DFT results

| Compound | Space group | System | Functional | Remark | Refractive index (RI) | Birefringence magnitude | expt. |
|---|---|---|---|---|---|---|---|
| chalcopyrite zinc silicon diphosphide | I-42d, No. 122 | - | r²SCAN0 | of the electrons alone, at long wavelengths | 2.89 | 0.00680 | refractive index 3.06 (at 900 nm, in the basal plane, 300 K), size of the birefringence 0.0065 (at 2066 nm, 77 K) |
| monoclinic LiNb3O8 (lithium triniobate) | P21/c, No. 14 | - | PBE+D3 | of the electrons alone, at long wavelengths | 2.37 | 0.112 | - |
| Ca4PrO(BO3)3 | Cm | - | r²SCAN+D3 | of the electrons alone, at long wavelengths | 1.75 | 0.0327 | - |
| orthorhombic TbFeO3 (terbium orthoferrite) | Pnma, No. 62 | r2SCAN-optimized structure | hybrid DFT (HSE06) | on the structure from r²SCAN, of the electrons alone, at long wavelengths | 2.24 | 0.0478 | - |
| chalcopyrite cadmium tin diphosphide | I-42d, No. 122 | - | DFT (r2SCAN) | of the electrons alone, at long wavelengths | 3.28 | 0.0502 | refractive index 3.1 (chalcopyrite, at 1600 nm) |
| tetragonal LiGdF4 (lithium gadolinium tetrafluoride) | I41/a, No. 88 | structure relaxed with r2SCAN+D4 | hybrid DFT (HSE06) | on the structure from r²SCAN+D4, of the electrons alone, at long wavelengths | 1.49 | 0.0343 | - |
| wolframite-type magnesium wolframate | - | - | HSEsol | of the electrons alone, at long wavelengths | 1.98 | 0.180 | refractive index 2.167 (at 1064 nm, greatest principal value, prisms) |
| phenacite (beryllium orthosilicate) | - | - | PBE0 | of the electrons alone, at long wavelengths | 1.64 | 0.0156 | refractive index 1.65 (phenacite, at 589 nm, birefringent), size of the birefringence 0.016 (phenakite, single crystal, at 589 nm) |
| KI | Fm-3m | on the r2SCAN+rVV10 structure | r²SCAN+rVV10 with independent particles and G0W0's gap, at 589 nm | - | 1.66 | 0.000 | refractive index 1.673 (average index) |
| tetragonal Ca2O7Si2Zn | P-421m, No. 113 | - | PBE0 | of the electrons alone, at long wavelengths | 1.66 | 0.00845 | refractive index 1.6735 (at 589 nm, middle principal value) |
| sphalerite zinc telluride | - | at the r2SCAN+rVV10 geometry | r²SCAN+rVV10 with independent particles and HSE06's gap, at 589 nm | - | 3.00 | 0.000 | refractive index 2.79 (at 1000 nm, 298 K) |
| Ba2GdNbO6 | I4/m | - | HSEsol | of the electrons alone, at long wavelengths | 2.08 | 0.0185 | - |
| zircon-type ZrSiO4 | - | - | PBE0 | of the electrons alone, at long wavelengths | 1.91 | 0.0546 | refractive index 1.923 (zircon, white light), size of the birefringence 0.059 (zircon, at 589 nm) |
| orthorhombic CaGa2O4 (monocalcium gallate) | Pna21, No. 33 | - | DFT (r2SCAN) | of the electrons alone, at long wavelengths | 1.81 | 0.0431 | CaGa2O4 (phase not stated): refractive index 1.751 (at 589 nm, least principal value) |
| alpha-germanium(II) selenide | - | - | revPBE+D3 | D3 may have made this false; of the electrons alone, at long wavelengths | 4.03 | 0.266 | refractive index 4.25 (at 589 nm) |
| monoclinic Sr2YNbO6 (strontium yttrium niobate) | P21/c, No. 14 | - | B3LYP | of the electrons alone, at long wavelengths | 2.00 | 0.00936 | - |
| geikielite (magnesium titanium trioxide) | - | - | hybrid DFT (HSE06) | of the electrons alone, at long wavelengths | 2.02 | 0.233 | refractive index 2.19 (geikielite (hexagonal), mean index) |
| orthorhombic BaO5Y2Zn | Pnma, No. 62 | - | BLYP | of the electrons alone, at long wavelengths | 2.10 | 0.0228 | - |
| trigonal Ba3MgTa2O9 (barium magnesium tantalum oxide) | P-3m1, No. 164 | - | RPBE | of the electrons alone, at long wavelengths | 2.12 | 0.0310 | - |
| Al2Ca3O12Si3 garnet | - | - | PBE0 | of the electrons alone, at long wavelengths | 1.72 | 0.000 | refractive index 1.75 (grossular, single crystal, at 589 nm, natural green gem variety, Merelani mint) |
| orthorhombic Ni3(BO3)2 (trinickel diborate) | Pnnm, No. 58 | - | hybrid DFT (HSE06) | of the electrons alone, at long wavelengths | 1.90 | 0.0535 | - |
| ilmenite nickel titanium trioxide | R-3, No. 148 | - | HSEsol | of the electrons alone, at long wavelengths | 2.29 | 0.139 | - |
| clinopyroxene CaFeO6Si2 | - | - | PBE0 | of the electrons alone, at long wavelengths | 1.73 | 0.0284 | refractive index 1.71 (hedenbergite, at 589 nm, anisotropic crystal), size of the birefringence 0.025 (hedenbergite, single crystal, at 589 nm, natural mineral, gamma minus alpha) |
| pyrite ferrous disulfide | - | - | revPBE+D3 | of the electrons alone, at long wavelengths | 4.41 | 0.000 | refractive index 2.5 (pyrite type, at 496 nm) |